First-principles data

crystal & symmetry & case & experiment & functional & result \\
\hline
Al2La2SrO7 & I4mm, tetragonal & temperature: 300, mass of: Sr, mass: 138.9 & - & Boltzmann equation in r2SCAN, with Sr's mass set to 138.9 & directionally averaged κ_L at 300 K from the r2SCAN phonon BTE with one element's mass altered 8.14 W/m-K; lattice thermal conductivity along the most conductive direction at 300 K (BTE, r2SCAN, atomic mass of one element changed) 9.47 W/m-K; smallest principal component of the lattice thermal conductivity tensor at 300 K from the Boltzmann transport equation with r²SCAN and a modified mass for one element 5.46 W/m-K; ratio of maximum to minimum directional lattice thermal conductivity at 300 K from the Boltzmann transport equation with r2SCAN and an altered atomic mass for one element 1.74; r2SCAN BTE isotope-pure κ_ph at T = 300 K, averaged over directions, with one element assigned a different mass 8.15 W/m-K; r²SCAN BTE mode-averaged phonon linewidth normalized by frequency at 300 K with mass substitution on one element 2.03 % \\
Ti5Ge3 & I4/mcm, tetragonal & - & Ti5Ge3 (P63/mcm): formation enthalpy -558 kJ/mol (give or take 0.052, by the third law with an estimated entropy, at 298 K, by Knudsen effusion mass spectrometry) & DFT (r2SCAN) & formation energy per atom -0.72 eV per atom \\
GaSiPSe & R3m, rhombohedral & (0001) face & - & r2SCAN+rVV10 & surface energy 0.14 J/m² \\
AlGa3O6 & R3, rhombohedral & carriers: electrons & - & full matrix elements in PBEsol, on HSE06's bands & full-matrix-element electron mobility 330 cm²/(V s) \\
orthorhombic zinc tantalate & - & - & band gap 4.36 eV & r2SCANh & theoretical direct band gap 4.47 eV; theoretical energy gap including spin-orbit interaction 4.34 eV; volumetric mass density 8.58 g/cm^3; formation energy with respect to competing phases -19 meV per atom \\
zinc-blende magnesium selenide & - & - & band gap 4.0 eV (zincblende), band gap 4.05 eV (zinc blende, 300 K) & hybrid DFT (HSE06) & theoretical direct band gap 3.62 eV; theoretical energy gap including spin-orbit interaction 3.49 eV \\
V3ScB8 & P6/mmm, hexagonal & - & - & DFT (r2SCAN) & electrical resistivity due to phonon scattering at 300 K in the direction of highest conductivity, calculated with r²SCAN 10.66 uOhm cm; ratio of the largest to the smallest principal resistivity calculated with r2SCAN 1.61; phonon contribution to the electrical resistivity at 77 K (Ziman formula) 0.47 uOhm cm; temperature coefficient of the phonon-limited resistivity at 300 K in r2SCAN 0.501 % per K; Drude mean free time of electrons at 300 K from the r2SCAN functional 21.3 fs; ħω_p (r²SCAN) 4.34 eV \\
stannous oxide (SnO) & P31c, trigonal & - & SnO (P4/nmm): volume 18.13 Å³/atom (296 K, diffraction) & r2SCAN+rVV10 & cell volume per atom 18.9 Å³/atom \\